| Compound | Space group | measured | Functional | Absolute Raman efficiency of the dominant line above 50 cm⁻¹ at the HSE06 level [10⁻⁹ per cm and steradian] | HSE06 differential Raman cross section per unit volume summed over all non-LO lines above 50 cm⁻¹ [10⁻⁹ per cm and steradian] | Strongest-peak-to-total Raman area ratio A_peak/A_total (HSE06) [%] | Highest Γ-point phonon frequency without LO–TO splitting (HSE06) [cm⁻¹] |
|---|---|---|---|---|---|---|---|
| K3TbCl6 | P21/c | - | HSE06 hybrid DFT | 15.1 | 80.2 | 19 | 262 |
| Cr2Sb2O11 | #155 | - | HSE06+D3 | 218.2 | 1216.2 | 18 | 1150 |
| Ba5Bi3F | Pnma | - | HSE06 hybrid DFT | 1297.1 | 5565.1 | 23 | 266 |
| antimony selenoiodide | #62 | SbSeI (Pnma): highest zone-centre phonon 206 cm⁻¹ (film, Raman scattering) | HSE06+D3 | 12888.9 | 50784.1 | 25 | 225 |